Calculations on orthorhombic Hg2Zn3S2Te3 in Imm2 with r2SCAN yield a lattice constant a of 4.227 Å, a unit-cell edge length b of 4.265 Å, a unit cell dimension c of 30.22 Å, a density ρ of 6.366 g cm⁻³, an average nearest-neighbour interatomic distance of 2.556 Å and a shortest bond length from Te to its first coordination sphere of 2.619 Å.
With r2SCAN, we obtain for CrB-type ScSi (under uniaxial strain of -3% in the [010] direction) a lattice constant a of 4.023 Å, a unit-cell edge length b of 9.597 Å, a unit cell dimension c of 3.668 Å, a density ρ of 3.425 g cm⁻³, an average nearest-neighbour interatomic distance of 2.553 Å and a shortest bond length from Sc to its first coordination sphere of 2.695 Å. As measured, ScSi (Cmcm) has a = 3.988, b = 9.882, c = 3.659 Å (powder, experimental cell quoted from ICSD 42946, on the paper's own axes). As measured, unstrained ScSi (CrB type, Cmcm) has a density of 3.36 g/cm³.
Calculations on FrCsAgInCl6 in F-43m with r2SCAN yield a lattice constant a of 10.55 Å, a density ρ of 4.477 g cm⁻³ and an average nearest-neighbour interatomic distance of 2.799 Å.
With r2SCAN, we obtain for H4PbNCl3 in R3 a lattice constant a of 7.533 Å, a unit cell dimension c of 10.76 Å, a density ρ of 3.125 g cm⁻³, an average nearest-neighbour interatomic distance of 1.640 Å, a shortest bond length from Cl to its first coordination sphere of 2.260 Å and a distance from Cl to its farthest first-shell neighbor of 2.260 Å.
Calculations on orthorhombic YZrIr2Al in F222 with r2SCAN yield a lattice constant a of 5.833 Å, a unit-cell edge length b of 5.836 Å, a unit cell dimension c of 11.68 Å, a density ρ of 9.882 g cm⁻³, an average nearest-neighbour interatomic distance of 2.723 Å and an average distance from Al to its 8 nearest neighbors of 2.773 Å.
Calculations on tetragonal Be2SnSiP4 in I-4 ((001)-plane biaxial strain: +3%) with r2SCAN yield a lattice constant a of 5.420 Å, a unit cell dimension c of 10.30 Å, a density ρ of 3.170 g cm⁻³, an average nearest-neighbour interatomic distance of 2.258 Å, a shortest bond length from P to its first coordination sphere of 2.201 Å and a distance from P to its farthest first-shell neighbor of 2.512 Å.
With r2SCAN, we obtain for B4N2PAs in P3m1 (at 3 GPa) a lattice constant a of 2.929 Å, a unit cell dimension c of 9.829 Å, a density ρ of 4.027 g cm⁻³, an average nearest-neighbour interatomic distance of 1.705 Å, a shortest bond length from As to its first coordination sphere of 1.909 Å and a distance from As to its farthest first-shell neighbor of 2.053 Å.
With PBEsol, we obtain for HfTa3Rh4 in Cm (-0.8% biaxial strain in the (001) plane) a lattice constant a of 5.692 Å, a unit-cell edge length b of 9.024 Å, a unit cell dimension c of 5.382 Å, a density ρ of 14.93 g cm⁻³, an average nearest-neighbour interatomic distance of 2.637 Å and a shortest bond length from Rh to its first coordination sphere of 2.620 Å.
Calculations on tetragonal HfSb2 in I4/mmm with r2SCAN yield a lattice constant a of 3.791 Å, a unit cell dimension c of 9.501 Å, a density ρ of 10.27 g cm⁻³ and an average nearest-neighbour interatomic distance of 3.040 Å.
Calculations on tetragonal SrScAs in P4/nmm with r2SCAN yield a lattice constant a of 4.283 Å, a unit cell dimension c of 9.719 Å, a density ρ of 3.866 g cm⁻³ and an average nearest-neighbour interatomic distance of 2.944 Å.
Calculations on tetragonal MgLiCuSnS4 in I-4 with HSE06 yield a lattice constant a of 5.565 Å, a unit cell dimension c of 11.07 Å, a density ρ of 3.310 g cm⁻³, an average nearest-neighbour interatomic distance of 2.375 Å, a shortest bond length from Cu to its first coordination sphere of 2.343 Å and a distance from Cu to its farthest first-shell neighbor of 2.343 Å.
Calculations on triclinic BaLaZnNbO6 in P1 with PBEsol yield a lattice constant a of 5.663 Å, a unit-cell edge length b of 5.665 Å, a unit cell dimension c of 5.684 Å, a density ρ of 6.764 g cm⁻³ and an average nearest-neighbour interatomic distance of 2.098 Å.